DFT results

We ran PBE on h-WO3 (space group P6/mmm) ([11-20] axis strained uniaxially by +1%) and found that its electron effective mass is 0.26 m0. As measured, unstrained WO3 (P21/c) has an electron mass of 0.9 m_e (298 K, approximate value). When ZrSiC2 (space group P3m1) (P3m1 order with 38% unlike pairs) is calculated with GLLB-SC, the electron effective mass is 0.41 m0. We ran PBE on Al2CS (space group R3m) ((0001)-plane biaxial strain: -3.6%) and found that its electron effective mass is 0.32 m0. We ran WC on In2GeSiO7 (space group Cm) and found that its electron effective mass is 0.29 m0. When defect chalcopyrite CdGa2Se4 (space group I-4) (+1.5% biaxial strain in the (001) plane) is calculated with mBJ, the electron effective mass is 0.22 m0. Experiment gives unstrained CdGa2Se4 (I-4) an electron mass of 0.14 m_e (single crystal, 13 K, analysis of measured exciton spectra). When InGaS3 (space group C2/m) (-0.5% biaxial strain in the (001) plane) is calculated with r²SCAN, the electron effective mass is 0.15 m0. When BP (space group P-6m2) ((0001)-plane biaxial strain: -2%) is calculated with LDA, the electron effective mass is 0.28 m0. In experiments on unstrained BP (zincblende, F-43m), the electron mass is 0.67 m_e (300 K). We ran PBEsol on ferroelectric orthorhombic HfO2 ((001)-plane biaxial strain: +3%) and found that its electron effective mass is 1.78 m0. We ran r²SCAN on In3GaN4 (space group Pc) and found that its electron effective mass is 0.05 m0. We ran LDA on WMo3S3Te5 (space group Pm) (3 GPa) and found that its electron effective mass is 0.53 m0. When NaCuO (space group P4/mmm) is calculated with PBE, the electron effective mass is 0.54 m0. We ran PW91 on LiBS2 (space group R3m) (2 GPa) and found that its electron effective mass is 0.46 m0. We ran PBE on B2 NaCl (space group Pm-3m) and found that its electron effective mass is 0.37 m0. When Hf2SnSiO8 (space group I-4m2) is calculated with LAK, the electron effective mass is 0.58 m0. When ScB2N3 (space group Amm2) is calculated with LDA (remark: doubtful: the gap is so narrow that the bands may be inverted), the electron effective mass is 0.97 m0. We ran PBEsol on Na3BaLuSe4 (space group P-43m) and found that its electron effective mass is 0.30 m0. When Sc3InAl2N6 (space group C2) (uniaxial [001] strain of -3%, laterally clamped) is calculated with r²SCAN, the electron effective mass is 0.48 m0. When LaYO3 (space group P-3m1) is calculated with PBEsol, the electron effective mass is 1.03 m0. We ran PBEsol on BaSrZr2O6 (space group Amm2) ((001)-plane biaxial strain: +2.4%) (remark: doubtful) and found that its electron effective mass is 0.51 m0. We ran LDA on NaAs (space group P212121) (3 GPa) and found that its electron effective mass is 0.25 m0. We ran PBE on TaNbO5 (space group Cmcm) and found that its electron effective mass is 0.41 m0. When normal spinel MgGa2O4 ((001)-plane biaxial strain: -3%) is calculated with LDA, the electron effective mass is 0.30 m0. We ran PBEsol on Ba2HfZrO6 (space group P4/mmm) ((110)-plane biaxial strain: -1.6%) and found that its electron effective mass is 0.47 m0. We ran rev-vdW-DF2 on CdSn3O4 (space group Cm) and found that its electron effective mass is 0.36 m0. When GaAl7N8 (space group P3m1) (4.5 GPa) is calculated with GLLB-SC, the electron effective mass is 0.35 m0. When PbCd2Se3 (space group Imm2) is calculated with PBE, the electron effective mass is 0.37 m0. When Ga5AlN6 (space group R3) is calculated with r2SCAN+rVV10, the electron effective mass is 0.21 m0. We ran TPSS on KMgYN2 (space group P-4m2) (2 GPa) and found that its electron effective mass is 0.33 m0. We ran PBE+U on Li2TaVO6 (space group R-3) and found that its electron effective mass is 0.65 m0. When SnGeC14 (space group P-4m2) is calculated with GFN1-xTB (tight binding), the electron effective mass is 0.54 m0. We ran PBEsol on Cd5SeTe4 (space group R3m) and found that its electron effective mass is 0.05 m0. We ran rev-vdW-DF2 on ScGe2SbS5 (space group P3m1) ((0001)-plane biaxial strain: -1%) and found that its electron effective mass is 0.75 m0.